DFT results

SnTiS2Se2 (space group P3m1), under 8 GPa; rVV10; volume: 20.3 Å³ per atom
Cu4SnGeS6 (space group Cm); HSE06; volume: 19.5 Å³ per atom
Ca3GaO (space group Pm-3m), (001) in-plane biaxial strain of -0.8%; HSEsol (remark: doubtful: the k-mesh, or the interpolation on it, may be too coarse); volume: 21.1 Å³ per atom
WZ GaAs; PBEsol; volume: 22.6 Å³ per atom; vs experiment: GaAs (F-43m): volume 22.59 Å³/atom (diffraction)
Nb2ZnC (space group P6_3/mmc); rVV10; volume: 14.9 Å³ per atom
Sn4S5 (space group I4/m), (110) in-plane biaxial strain of -1.2%; LDA; volume: 23.5 Å³ per atom
LaPdSn2Si (space group I4mm); r2SCAN+rVV10+SOC; volume: 22.7 Å³ per atom
BaIr2Ni (space group R3m); OFR2; volume: 22.1 Å³ per atom
Cd3Hg2S4Te (space group Imm2), (100) in-plane biaxial strain of +1.5%; HISS+SOC; volume: 27.2 Å³ per atom
NaAlSi (space group P63/mmc); PET-OMat-S+D3(BJ) (machine-learned potential); volume: 22.5 Å³ per atom; vs experiment: NaAlSi (P4/nmm): volume 21.03 Å³/atom (diffraction)
BaLaZn4 (space group P6/mmm); SG4; volume: 24.4 Å³ per atom
cristobalite-type BAsO4 (space group I-4); PBEsol+D3(BJ); volume: 11.3 Å³ per atom; vs experiment: volume 11.26 Å³/atom (diffraction)
BaSe3 (space group Aea2); PBEsol; volume: 30.6 Å³ per atom; vs experiment: BaSe3 (P-421m): volume 28.15 Å³/atom (diffraction)
Ra3Sr3S2O4 (space group P-1); PET-MAD-S 1.6+D3(BJ) (machine-learned potential); volume: 25.6 Å³ per atom
MoNi4 (space group I4/m); HSE06; volume: 11.2 Å³ per atom; vs experiment: volume 11.66 Å³/atom (diffraction)
CdMg2S2Se (space group R3m); rev-vdW-DF2; volume: 25.5 Å³ per atom